[r²SCAN] zircon-type lutetium vanadate: volume = 12.8 Å³/atom; vs experiment: volume = 12.80 Å³/atom (298 K, diffraction)
[r²SCAN] YNi2B2(101) (C2/c), top layer NiB, then Y: surface energy = 2.37 J/m2
[r2SCAN+rVV10] Cs3AsS4 (cesium tetrathioarsenate) (Pnma): energy of formation = -1.11 eV/atom
[r²SCAN] AuCu3-type ScIn3 (Pm-3m), neutral Sc vacancy, Sc-rich: unrelaxed formation energy = 1.70 eV, change of net moment = 0.0 μB